Computed values

[r²SCAN] gamma′-TaCo3, (111) surface, t_film = 4.1 Å: surface energy = 2.98 J m-2
[rev-vdW-DF2] Hf2ZrS3Se3 in P3m1, no. 156, Cl at the S position (site 3 of 3), substituted fraction x = 1/12 (remark: doubtful): M_tot per cell = 0.253 μ_B, maximum site-projected spin moment = 0.041 μ_B
[GGA-PBEsol] SrAgSF in P4/nmm, (100) surface, 8.1 Å film: ionization potential = 3.94 eV
[r2SCAN+D3(BJ)] Hf4S4Te3Se in P1, no. 1 (remark: doubtful: the gap is so narrow that the bands may be inverted): hole conductivity effective mass (directional harmonic mean) = 0.264 mₑ
[GGA-PBEsol] InAlSb2 in P-4m2, no. 115, Ge at the Sb position, substituted fraction x = 1/16: calculated largest gap near EF = 0.498 eV, calculated energy gap between occupied and unoccupied states = 0.000 eV
[WC] Li4SrN2 in I41/amd, no. 141: hole conductivity effective mass (directional harmonic mean) = 4.180 mₑ, polycrystalline shear modulus in the Voigt-Reuss-Hill approximation = 31.64 GPa, VRH Young's modulus = 80.19 GPa, elastic constant C11 = 132.4 GPa, elastic constant C12 = 14.06 GPa
[GGA-PBEsol] TaNb3Se8 in P2/m, no. 10, vanadium at the Nb position (site 1 of 2), substituted fraction x = 1/6: DOS within ~0.4 eV of EF = 0.646 states/eV per atom, spin polarization P close to the Fermi level = 4.37 %, M_tot per cell = 1.713 μ_B, maximum site-projected spin moment = 1.147 μ_B
[GGA-PBE] SrCl2 in Pnnm, no. 58, (010) surface, t_film = 10.0 Å: calculated E_gap = 5.11 eV; vs measured: bulk SrCl2 (Fm-3m): band gap 7.5 eV (Cl K and L2)